When Zn2SnSe4 in I-42m is calculated with HSE, the calculated energy gap is 1.99 eV. We ran HSE on Ba4Ta2O9 in P321 and found that its calculated energy gap is 5.70 eV. We ran HSE on ordered Mg0.2Cd0.8O in P3m1 and found that its calculated energy gap is 1.01 eV. When Lu7Bi8RhO32 in C2 is calculated with B3LYP, the calculated energy gap is 1.42 eV. We ran DD-r²SCANH with spin-orbit coupling on BaCaGaF7 in P21/c and found that its calculated energy gap is 11.95 eV. When RbYTe2 in P63/mmc is calculated with DD-r²SCANH with spin-orbit coupling, the calculated energy gap is 2.23 eV. When antimony dioxide in Pnna is calculated with r²SCAN, the calculated energy gap is 2.64 eV. When SbO2 (phase not stated) is measured, the optical gap is 2.95 eV (UV spectroscopy). When PdGeTe4 in P2/m is calculated with HSE, the calculated energy gap is 0.00 eV. We ran r²SCAN on Sc5Sn4 in Pnma and found that its calculated energy gap is 0.00 eV. We ran HSE on ordered Ge0.5Si0.5S2 in P21/c and found that its calculated energy gap is 3.69 eV. When Tl6SeS2 in P31m is calculated with HSE, the calculated energy gap is 1.45 eV. When RbNdSe2 in R-3m is calculated with HSE (remark: 4f levels left out), the calculated energy gap is 2.65 eV. We ran HSE06+D3 on zinc phosphorus triselenide in C2/m and found that its calculated energy gap is 2.30 eV. We ran r²SCANh on rock-salt MgSe in Fm-3m and found that its calculated energy gap is 3.00 eV. As measured, MgSe (zinc blende, F-43m) has a band gap of 4.05 eV (300 K). We ran r²SCAN+rVV10 on luzonite-type In0.25Ga0.75P and found that its calculated energy gap is 1.59 eV. When Cd2Zn2TeSe3 in C2 is calculated with HSE, the calculated energy gap is 1.78 eV. We ran HSE06 with spin-orbit coupling on germanium(IV) selenide in Fdd2 and found that its calculated energy gap is 2.42 eV. Experiment gives GeSe2 (amorphous) an optical gap of 2.2 eV (optical absorption). We ran HSE on BaAg3F6 in Cmmm and found that its calculated energy gap is 1.25 eV. We ran HSE on Bi3SbTe2 in P-3m1 and found that its calculated energy gap is 0.00 eV. We ran r²SCAN+rVV10 on CuNb3O8 in C2/m and found that its calculated energy gap is 0.83 eV. Measurements on CuNb3O8 (P21/c) find a band gap of 1.27 eV (powder, optical absorption edge). When TaCo2B3 in Pnma is calculated with r²SCAN, the calculated energy gap is 0.00 eV. We ran HSE06 with spin-orbit coupling on Ba5Tl2I2 in Cmce and found that its calculated energy gap is 0.10 eV. When Sr2Ti6O11N2 in C2/m is calculated with HSE, the calculated energy gap is 3.24 eV. When Y3In5O12 in Ia-3d is calculated with HSE, the calculated energy gap is 3.46 eV. We ran HSE06+D3 on Zn2GeTe4 in I-4 and found that its calculated energy gap is 0.87 eV. When caesium metaphosphate in Pnma is calculated with HSE, the calculated energy gap is 6.65 eV. We ran evGW0 on stannous telluride in Pnma and found that its calculated energy gap is 0.64 eV. Experiment gives SnTe (Fm-3m) a band gap of 0.18 eV. We ran HSE on Zn3TeS2 in Cmc21 and found that its calculated energy gap is 2.99 eV. We ran HSE06+D3 on Cu2SeCl in I-42d and found that its calculated energy gap is 0.00 eV. When Ag2BeSnS4 in I-42m is calculated with HSE, the calculated energy gap is 1.46 eV. We ran HSE on Hg2NiTeO6 in R-3 and found that its calculated energy gap is 1.92 eV. We ran HSE on thortveitite-type Ca2As2O7 in C2/m and found that its calculated energy gap is 5.76 eV.